Simulation summary

## orthorhombic YCu2 [Imma]
rVV10 results
isotropic shear modulus: 21.6 GPa
isotropic Young's modulus: 59.5 GPa
isotropic Poisson's ratio: 0.377
elastic constant C11: 128 GPa
elastic constant C12: 58.3 GPa
elastic constant C13: 88.2 GPa

## K2Hg(CN)4 [Fd-3m]
vdW-DF-cx results
isotropic shear modulus: 2.66 GPa
isotropic Young's modulus: 7.56 GPa
isotropic Poisson's ratio: 0.420
elastic constant C11: 20.3 GPa
elastic constant C12: 13.5 GPa
elastic constant C13: 13.5 GPa

## tiemannite (mercury selenide)
optB86b-vdW results
isotropic shear modulus: 11.8 GPa
isotropic Young's modulus: 32.6 GPa
isotropic Poisson's ratio: 0.385
elastic constant C11: 55.0 GPa
elastic constant C12: 43.3 GPa
elastic constant C13: 43.3 GPa
experimental value: shear modulus 14.8 GPa (isotropic average of measured elastic constants), Poisson's ratio 0.361 (isotropic average of measured elastic constants), C11 62.2 GPa (zinc blende, 292 K, ultrasound), C12 43.1 GPa (single crystal, 298 K)

## cesium silver bismuth chloride double perovskite [Fm-3m]
DFT (PBE) results
isotropic shear modulus: 7.53 GPa
isotropic Young's modulus: 20.4 GPa
isotropic Poisson's ratio: 0.352
elastic constant C11: 33.0 GPa
elastic constant C12: 17.9 GPa
elastic constant C13: 17.9 GPa
experimental value: C11 42.8 GPa (single crystal, 293 K, Brillouin light scattering), C12 21.2 GPa (single crystal, 293 K, Brillouin light scattering)

## fluorite europium(II) fluoride
optB86b-vdW results
isotropic shear modulus: 30.3 GPa
isotropic Young's modulus: 79.9 GPa
isotropic Poisson's ratio: 0.318
elastic constant C11: 116 GPa
elastic constant C12: 51.6 GPa
elastic constant C13: 51.6 GPa
experimental value: shear modulus 30.79 GPa (fluorite, single crystal, 300 K, Hill average of single-crystal constants, ultrasonic pulse), Poisson's ratio 0.294 (fluorite, 300 K, Hill average, ultrasonic pulse), C11 107.4 GPa (fluorite, single crystal, 300 K, ultrasonic), C12 43.4 GPa (fluorite, single crystal, 300 K, ultrasonic)

## rock-salt ytterbium phosphide
BEEF-vdW results
isotropic shear modulus: 36.2 GPa
isotropic Young's modulus: 90.7 GPa
isotropic Poisson's ratio: 0.254
elastic constant C11: 153 GPa
elastic constant C12: 15.8 GPa
elastic constant C13: 15.8 GPa
experimental value: C11 270.3 GPa (NaCl structure, single crystal, Brillouin scattering), C12 150.4 GPa (NaCl structure, single crystal, Brillouin scattering)

## gamma′-trinickel aluminide [Pm-3m]
r2SCAN meta-GGA results
isotropic shear modulus: 102 GPa
isotropic Young's modulus: 261 GPa
isotropic Poisson's ratio: 0.285
elastic constant C11: 276 GPa
elastic constant C12: 166 GPa
elastic constant C13: 166 GPa
experimental value: shear modulus 77 GPa (γ', polycrystalline average), Young's modulus 203.1 GPa (cubic L12, ceramic, 300 K), Poisson's ratio 0.308 (γ', polycrystalline average), C11 224 GPa (single crystal), C12 147.9 GPa (single crystal, 300 K)

## rhombohedral CoCO3 (cobalt carbonate) [R-3c]
r2SCAN meta-GGA results
isotropic shear modulus: 60.8 GPa
isotropic Young's modulus: 159 GPa
elastic constant C11: 267 GPa
elastic constant C13: 86.1 GPa
elastic constant C33: 162 GPa
elastic constant C44: 54.8 GPa

## B2 YMg [Pm-3m]
PBE0 results
isotropic shear modulus: 28.0 GPa
isotropic Young's modulus: 69.6 GPa
isotropic Poisson's ratio: 0.243
elastic constant C11: 62.3 GPa
elastic constant C12: 36.5 GPa
elastic constant C13: 36.5 GPa
experimental value: shear modulus 26.8 GPa (Voigt average from measured stiffnesses), C11 53.3 GPa, C12 36.4 GPa

## kieserite-type FeSO4·H2O
DFT-LDA results
isotropic shear modulus: 28.3 GPa
isotropic Young's modulus: 74.4 GPa
isotropic Poisson's ratio: 0.313
elastic constant C11: 188 GPa
elastic constant C12: 79.3 GPa
elastic constant C13: 45.9 GPa

## famatinite-type Cu3SbSe4
DFT (PBE) results
isotropic shear modulus: 20.4 GPa
isotropic Young's modulus: 54.7 GPa
isotropic Poisson's ratio: 0.344
elastic constant C11: 76.7 GPa
elastic constant C12: 49.8 GPa
elastic constant C13: 49.4 GPa
experimental value: shear modulus 19 GPa (298 K), Young's modulus 53 GPa (298 K), Poisson's ratio 0.3 (polycrystal, 96.6% dense, 295 K, from measured sound velocities)

## rutile NiF2 [P42/mnm]
RPBE results
isotropic shear modulus: 38.7 GPa
isotropic Young's modulus: 102 GPa
isotropic Poisson's ratio: 0.313
elastic constant C11: 113 GPa
elastic constant C12: 75.4 GPa
elastic constant C13: 67.9 GPa
experimental value: shear modulus 45.2 GPa (single crystal, Voigt-Reuss-Hill average of measured single-crystal constants), Poisson's ratio 0.331 (rutile, 300 K, Hill average from single-crystal elastic constants, ultrasonic pulse), C11 145 GPa (300 K, ultrasonic pulse superposition), C12 110.4 GPa (300 K, ultrasonic pulse superposition), C13 90.9 GPa (300 K, ultrasonic pulse superposition)

## A-lanthanum oxide
HSE06 hybrid DFT results
isotropic shear modulus: 41.7 GPa
isotropic Young's modulus: 112 GPa
isotropic Poisson's ratio: 0.347
elastic constant C11: 215 GPa
elastic constant C12: 127 GPa
elastic constant C13: 83.4 GPa

## scheelite-type lead molybdate
revTPSS results
isotropic shear modulus: 25.3 GPa
isotropic Young's modulus: 67.8 GPa
isotropic Poisson's ratio: 0.340
elastic constant C11: 108 GPa
elastic constant C12: 65.7 GPa
elastic constant C13: 50.9 GPa
experimental value: shear modulus 24.5 GPa (wulfenite, single crystal, 298 K, isotropic average), Young's modulus 66 GPa, Poisson's ratio 0.35, C11 107.2 GPa (single crystal), C12 61.9 GPa (single crystal), C13 52.8 GPa (experiment of Coquin 1971)

## monoclinic Pb4FeSb6S14 [P21/c]
HSE06 hybrid DFT results
isotropic shear modulus: 12.2 GPa
isotropic Young's modulus: 31.0 GPa
isotropic Poisson's ratio: 0.273
elastic constant C11: 42.6 GPa
elastic constant C12: 14.5 GPa
elastic constant C13: 24.3 GPa

## L12 FeNi3 [Pm-3m]
vdW-DF3-opt2 results
isotropic shear modulus: 101 GPa
isotropic Young's modulus: 261 GPa
isotropic Poisson's ratio: 0.293
elastic constant C11: 296 GPa
elastic constant C12: 166 GPa
elastic constant C13: 166 GPa
experimental value: C11 246 GPa (298 K), C12 148 GPa (298 K)

## scheelite-type barium tungstate
PBE+D3 results
isotropic shear modulus: 25.3 GPa
isotropic Young's modulus: 66.6 GPa
isotropic Poisson's ratio: 0.315
elastic constant C11: 94.3 GPa
elastic constant C12: 53.2 GPa
elastic constant C13: 41.8 GPa

## hcp erbium
vdW-DF-cx results
isotropic shear modulus: 30.6 GPa
isotropic Young's modulus: 75.3 GPa
isotropic Poisson's ratio: 0.230
elastic constant C11: 85.1 GPa
elastic constant C12: 24.7 GPa
elastic constant C13: 25.9 GPa
experimental value: shear modulus 28.3 GPa (hexagonal), Young's modulus 73.3 GPa (293 K), Poisson's ratio 0.237 (hcp, 300 K), C11 86.34 GPa (hexagonal, single crystal, 298 K), C12 29.4 GPa (hexagonal, single crystal, 298 K), C13 22.6 GPa (295 K, measured values compiled by Hearmon)

## rock-salt lead telluride
rVV10 results
isotropic shear modulus: 23.8 GPa
isotropic Young's modulus: 59.8 GPa
isotropic Poisson's ratio: 0.256
elastic constant C11: 109 GPa
elastic constant C12: 7.0 GPa
elastic constant C13: 7.0 GPa
experimental value: shear modulus 21.1 GPa (rock salt, ultrasonic sound velocity), Young's modulus 58 GPa, Poisson's ratio 0.27 (cubic, polycrystal, 293 K, isotropic average from single-crystal data), C11 104 GPa (rock salt, 300 K), C12 7.7 GPa (300 K)

## galaxite (manganese aluminate)
optB88-vdW results
isotropic shear modulus: 76.7 GPa
isotropic Young's modulus: 202 GPa
isotropic Poisson's ratio: 0.320
elastic constant C11: 263 GPa
elastic constant C12: 149 GPa
elastic constant C13: 149 GPa
experimental value: shear modulus 88.7 GPa (single crystal, Brillouin scattering), C11 271.3 GPa (single crystal, Brillouin scattering), C12 164.8 GPa (single crystal, Brillouin scattering)

## rutile manganese(II) fluoride
PBE0 results
isotropic shear modulus: 30.7 GPa
isotropic Young's modulus: 82.8 GPa
isotropic Poisson's ratio: 0.348
elastic constant C11: 105 GPa
elastic constant C12: 81.7 GPa
elastic constant C13: 73.0 GPa
experimental value: shear modulus 30.84 GPa (rutile, 298 K, Hill average from single-crystal elastic constants, resonance), Poisson's ratio 0.349 (rutile, 293 K, Hill average of single-crystal constants, pulse ultrasonic), C11 105 GPa (single crystal, 200 K, ultrasonic velocity), C12 82 GPa (single crystal, 200 K, ultrasonic velocity), C13 72.6 GPa (single crystal, 200 K, ultrasonic velocity)

## bcc barium
revTPSS results
isotropic shear modulus: 5.96 GPa
isotropic Young's modulus: 14.5 GPa
isotropic Poisson's ratio: 0.219
elastic constant C11: 11.9 GPa
elastic constant C12: 7.0 GPa
elastic constant C13: 7.0 GPa
experimental value: shear modulus 4.8 GPa (bcc (A2), 298 K), Young's modulus 12.4 GPa (bcc), Poisson's ratio 0.28 (bcc), C11 12.6 GPa (single crystal), C12 8 GPa (single crystal)

## hexagonal Re2C [P63/mmc]
vdW-DF-cx results
isotropic shear modulus: 278 GPa
isotropic Young's modulus: 684 GPa
isotropic Poisson's ratio: 0.231
elastic constant C11: 757 GPa
elastic constant C12: 238 GPa
elastic constant C13: 217 GPa

## goslarite (ZnSO4·7H2O)
PBE+D3 results
isotropic shear modulus: 12.3 GPa
isotropic Young's modulus: 32.2 GPa
isotropic Poisson's ratio: 0.312
elastic constant C11: 41.8 GPa
elastic constant C12: 22.7 GPa
elastic constant C13: 22.3 GPa

## cubic sodium sulfide
PBE0 results
isotropic shear modulus: 19.3 GPa
isotropic Young's modulus: 47.7 GPa
isotropic Poisson's ratio: 0.236
elastic constant C11: 57.2 GPa
elastic constant C12: 16.6 GPa
elastic constant C13: 16.6 GPa
experimental value: C11 81.4 GPa (antifluorite), C12 33.4 GPa (antifluorite)

## ThO2 [Fm-3m]
AM05 results
isotropic shear modulus: 94.1 GPa
isotropic Young's modulus: 244 GPa
isotropic Poisson's ratio: 0.295
elastic constant C11: 367 GPa
elastic constant C12: 114 GPa
elastic constant C13: 114 GPa
experimental value: shear modulus 97.2 GPa (single crystal, 298 K), Young's modulus 235 GPa (ceramic), Poisson's ratio 0.284 (single crystal), C11 367 GPa (fluorite, single crystal), C12 106 GPa (cubic, single crystal, 298 K)

## c-boron phosphide
revTPSS results
isotropic shear modulus: 163 GPa
isotropic Young's modulus: 368 GPa
isotropic Poisson's ratio: 0.128
elastic constant C11: 341 GPa
elastic constant C12: 76.9 GPa
elastic constant C13: 76.9 GPa
experimental value: shear modulus 136 GPa, Young's modulus 324 GPa, Poisson's ratio 0.19, C11 315 GPa (cubic, single crystal, 298 K), C12 100 GPa (293 K)

## normal spinel magnesium aluminate
PBE+D3 results
isotropic shear modulus: 98.4 GPa
isotropic Young's modulus: 252 GPa
isotropic Poisson's ratio: 0.278
elastic constant C11: 263 GPa
elastic constant C12: 152 GPa
elastic constant C13: 152 GPa
experimental value: shear modulus 108 GPa (spinel, single crystal, 298 K, Hill average from single-crystal elastic constants), Young's modulus 271 GPa (spinel, ceramic), Poisson's ratio 0.268 (cubic, polycrystal, 293 K, isotropic average from single-crystal data), C11 282 GPa (spinel, single crystal, 298 K, adiabatic), C12 154 GPa (spinel, 298 K)

## gupeiite (triiron silicide)
HSE06 hybrid DFT results
isotropic shear modulus: 78.5 GPa
isotropic Young's modulus: 195 GPa
isotropic Poisson's ratio: 0.244
experimental value: shear modulus 88 GPa (experimental value quoted from Rausch and Kayser), Young's modulus 203.07 GPa

## rock-salt EuS [Fm-3m]
revPBE results
isotropic shear modulus: 36.2 GPa
isotropic Young's modulus: 86.2 GPa
isotropic Poisson's ratio: 0.191
elastic constant C11: 117 GPa
elastic constant C12: 11.2 GPa
elastic constant C13: 11.2 GPa
experimental value: C11 131 GPa (cubic, 77 K), C12 11 GPa (ultrasonic velocity)

## γ-copper(I) chloride
vdW-DF2 results
isotropic shear modulus: 7.67 GPa
isotropic Young's modulus: 21.6 GPa
isotropic Poisson's ratio: 0.410
elastic constant C11: 45.8 GPa
elastic constant C12: 37.0 GPa
elastic constant C13: 37.0 GPa
experimental value: shear modulus 8.9 GPa, Young's modulus 24.8 GPa, Poisson's ratio 0.396 (zincblende, Hill average from single-crystal stiffnesses, ultrasonic pulse), C11 45.4 GPa (sphalerite), C12 36.3 GPa (single crystal, 300 K)

## rock-salt CaTe [Fm-3m]
BLYP results
isotropic shear modulus: 22.4 GPa
isotropic Young's modulus: 55.1 GPa
isotropic Poisson's ratio: 0.229
elastic constant C11: 70.7 GPa
elastic constant C12: 15.5 GPa
elastic constant C13: 15.5 GPa